Calculations on a neutral vanadium vacancy (Vac(V)) in karelianite (V2O3) (40-atom cell) with DFT-HSE06 yield a net μ_spin per cell of 27 μB and a maximum local spin moment of 1.516 μB.
With SevenNet-0 (machine-learned potential), we obtain for SnGeSi2O8 (Pm) a bulk modulus B of 245 GPa.
With r2SCAN+rVV10, we obtain for a neutral Ti vacancy in TiO2-II (Pbcn) (24-atom cell, O-rich) (remark: doubtful: it includes the strain energy of another functional's geometry) a ΔEf of 5.91 eV.
With DFT-r2SCAN, we obtain for Ag incorporated on the Ni sublattice (AgNi) (next to 2 Al, 6 Ni and 6 Si) in CoNi4Al2Si3 (Amm2) (12.5% Ag) an a-axis length of 2.778 Å, a lattice constant b of 4.078 Å, a length of lattice vector c of 20.43 Å, an average of the 14 shortest interatomic distances from the doping site of 2.676 Å and an atomic volume change ΔΩ/Ω0 of 5.035 %.
Calculations on a sheet of In6Te3Se2S with DFT-PBEsol yield an enthalpy of mixing from the two-dimensional end members In2TeSe and In2TeS of the same structure type of -1.208 meV atom⁻¹.
With DFT-PBE, we obtain for Cd incorporated on the Ag sublattice (CdAg) in Mg2PdAg (Cmmm) (under +1.2% of biaxial strain in the (110) plane, 1 in 8) an a-axis length of 4.556 Å, a lattice constant b of 4.627 Å, a length of lattice vector c of 6.722 Å, an average of the 14 shortest interatomic distances from the doping site of 3.096 Å and an atomic volume change ΔΩ/Ω0 of 0.388 %.
With DFT (LDA), we obtain for a neutral native C interstitial (C(i)) in TiWAlC (P-3m1) (32-atom cell, from the pure elements) a ΔEf of 1.20 eV.
Calculations on a neutral N vacancy (VN) in Sr2BN2Br (R-3m) (24-atom cell) with DFT (LDA) yield a calculated widest DOS gap near the Fermi level EF of 2.658 eV and a calculated E_LUMO − E_HOMO of 0.000 eV.
Calculations on a LaB6(110) slab (Pm-3m) (5.8 Å film) with PET-OMat-S (machine-learned potential) yield a surface formation energy of 2.44 J m-2.
Calculations on a neutral V vacancy in MoVSeTe3 (P3m1) (24-atom cell) with DFT (LDA) yield an electronic density of states near the Fermi level (within about 0.4 eV) of 0.386 states/eV per atom and a maximum local spin moment of 0.000 μB.
With PET-OMAD-S (machine-learned potential), we obtain for Sb incorporated on the Te sublattice (SbTe) (site 4 of 4) in SnGe4STe4 (Cm) (1 in 12) (remark: doubtful: it includes the strain energy of another functional's geometry) a substitution energy of 0.53 eV.
Calculations on a Na2MnCl4(010) slab (Pbam) (12.0 Å film) with DFT-PBE yield a valence band maximum below the vacuum level of 5.74 eV.
Calculations on BiSbSe3 (R3m) with PBEsol+D3 yield a G_VRH of 30.75 GPa, a VRH Young's modulus of 77.11 GPa, an elastic stiffness constant C11 of 102.2 GPa, an elastic stiffness constant C12 of 28.30 GPa, an elastic stiffness constant C13 of 36.81 GPa and an elastic stiffness constant C33 of 67.16 GPa.
With DFT-r2SCAN, we obtain for a chalcopyrite CuGaS2(110) slab (9.4 Å film) an electron affinity of 3.74 eV.
Calculations on a sheet of YCl3 (C2/m) (2 layers) with LDA (VWN) (remark: doubtful) yield an average electron effective mass of 1.36 mₑ.
Calculations on a neutral native Hf interstitial (Hf(i)) in HfZrO4 (I41/a) (24-atom cell, from the pure elements) with LAK (remark: doubtful: it includes the strain energy of another functional's geometry) yield a ΔEf of 4.76 eV.
With HSEsol, we obtain for a sheet of BiSbTe3 (R3m) (3 layers) (remark: doubtful) an electron affinity of 4.67 eV.
With DFT-PBEsol, we obtain for VMoN2 (P-3m1) an electronic density of states near the Fermi level (within about 0.2 eV) of 0.465 states/eV per atom and a Fermi-surface average of vF of 5.025 10⁵ m/s.
With PBE+D3(BJ), we obtain for Ta substituting for Nb in NbWS4 (R3m) (1 in 4) an electronic density of states near the Fermi level (within about 0.4 eV) of 0.347 states/eV per atom.
Calculations on a sheet of α-PbO (P4/nmm) (4 layers) with DFT (LDA) yield an electron affinity of 2.92 eV.
With PW91, we obtain for the (10-10) surface of wurtzite ZnO (P63mc) (5.7 Å film) a valence band maximum below the vacuum level of 6.07 eV. In experiments on the (10-10) surface of ZnO (P63mc), the ionisation energy is 7.82 eV ((10-10) face).
With DFT-PBE, we obtain for the (010) surface of InGaAl2P4 (Cm) (6.0 Å film) a surface formation energy of 0.80 J m-2.
Calculations on a Ga2NAs(11-20) slab (P3m1) (5.4 Å film) with DFT-r2SCAN yield an electron affinity of 4.54 eV.
With DFT (LDA), we obtain for Hf incorporated on the Ta sublattice (HfTa) (site 2 of 2) in Ta3Nb2 (C2/m) (1 in 15) an a-axis length of 10.27 Å, a lattice constant b of 3.260 Å, a length of lattice vector c of 7.268 Å, an average of the 8 shortest interatomic distances from the doping site of 2.869 Å and an atomic volume change ΔΩ/Ω0 of 0.661 %.